DFT-PBEsol run on PbSe2O5 [P21/c] finished: hole effective mass m_h* harmonically averaged over directions = 1.464 m₀
rev-vdW-DF2 run on InB7N8 [Cmm2], at 2 GPa (remark: doubtful) finished: hole effective mass m_h* harmonically averaged over directions = 0.704 m₀
optB88-vdW run on Al5InN6 [P31m, #157] (remark: doubtful) finished: hole effective mass m_h* harmonically averaged over directions = 0.709 m₀
DFT-PBEsol run on cubic K2Sn2O3, -0.8% biaxial strain in the (111) plane finished: hole effective mass m_h* harmonically averaged over directions = 0.193 m₀, E(ε) − E(0) = 0.657 meV/atom, average in-plane normal stress (+ tensile, − compressive) = -0.477 GPa
DFT-r2SCAN run on In2Al3BN6 [Cm] (remark: doubtful) finished: hole effective mass m_h* harmonically averaged over directions = 0.727 m₀
SCAN run on Cs3NbO8 [I-42m, #121] (remark: doubtful) finished: hole effective mass m_h* harmonically averaged over directions = 4.907 m₀
PBE+D3(BJ) run on Sn2S3Se [Cm, #8], at 3 GPa (remark: doubtful) finished: hole effective mass m_h* harmonically averaged over directions = 0.885 m₀
WC run on Si3GeO8 [C2, #5] finished: hole effective mass m_h* harmonically averaged over directions = 2.343 m₀
DFT (LDA) run on MgSnGe2O4 [Cm] (remark: doubtful) finished: hole effective mass m_h* harmonically averaged over directions = 1.256 m₀
DFT-PBE run on Mg4Zn3O7 [R3m, #160], at 4 GPa finished: hole effective mass m_h* harmonically averaged over directions = 1.224 m₀
GLLB-SC run on CaZn2S2Se [Imm2, #44] (remark: doubtful) finished: hole effective mass m_h* harmonically averaged over directions = 0.896 m₀
DFT (LDA) run on Cd2ZnS3 [I-4m2, #119], +2% uniaxial strain along [100] finished: hole effective mass m_h* harmonically averaged over directions = 0.320 m₀, E(ε) − E(0) = 1.767 meV/atom, applied uniaxial stress (σ > 0 for tension) = 1.288 GPa
DFT-PBE run on Sc5In2N7 [R-3m], +0.75% biaxial strain in the (0001) plane finished: hole effective mass m_h* harmonically averaged over directions = 0.408 m₀, E(ε) − E(0) = 1.690 meV/atom, average in-plane normal stress (+ tensile, − compressive) = 3.193 GPa
r²SCAN+D3(BJ) run on Pb2CaI6 [P3m1, #156] finished: hole effective mass m_h* harmonically averaged over directions = 0.937 m₀
RPBE+D3 run on HgCdZnTe3 [P3m1, #156] (remark: doubtful: the gap is so narrow that the bands may be inverted) finished: hole effective mass m_h* harmonically averaged over directions = 0.064 m₀
DFT-PBEsol run on Sc2GaAl3N6 [Cm, #8], +1% uniaxial strain along [100] finished: hole effective mass m_h* harmonically averaged over directions = 0.557 m₀, E(ε) − E(0) = 0.764 meV/atom, applied uniaxial stress (σ > 0 for tension) = 2.610 GPa
DFT-r2SCAN run on MgCdSnGeO6 [R3, #146], +3% biaxial strain in the (0001) plane finished: hole effective mass m_h* harmonically averaged over directions = 2.090 m₀, E(ε) − E(0) = 22.06 meV/atom, average in-plane normal stress (+ tensile, − compressive) = 10.72 GPa
RPBE run on LiNbO3-type magnesium metasilicate, -2.4% biaxial strain in the (0001) plane finished: hole effective mass m_h* harmonically averaged over directions = 1.732 m₀
GLLB-SC run on Ga5AlP6 [Cm, #8], -1% biaxial strain in the (001) plane finished: hole effective mass m_h* harmonically averaged over directions = 0.270 m₀
DFT-PBEsol run on LuGaAl2O6 [Cm, #8] (remark: doubtful) finished: hole effective mass m_h* harmonically averaged over directions = 2.146 m₀
LDA (VWN) run on MoSTe, sheet, +1% uniaxial strain along a shortest lattice vector finished: hole effective mass m_h* harmonically averaged over directions = 4.490 m₀
DFT-PBE run on YSc2In3N6 [Cm, #8], +2.4% biaxial strain in the (001) plane (remark: doubtful) finished: hole effective mass m_h* harmonically averaged over directions = 0.897 m₀
PW91 run on SrBaZr2O6 [Pmm2, #25] (remark: doubtful) finished: hole effective mass m_h* harmonically averaged over directions = 1.359 m₀
PBE+D3(BJ) run on 3R-MoS2 [R3m], +0.75% shear strain between [0001] and [11-20] finished: hole effective mass m_h* harmonically averaged over directions = 0.686 m₀, E(ε) − E(0) = 0.070 meV/atom, shear stress = 0.172 GPa; vs expt.: unstrained MoS2 (2H, P63/mmc): hole mass 0.8 m_e (in the basal plane, 20 K, ARPES)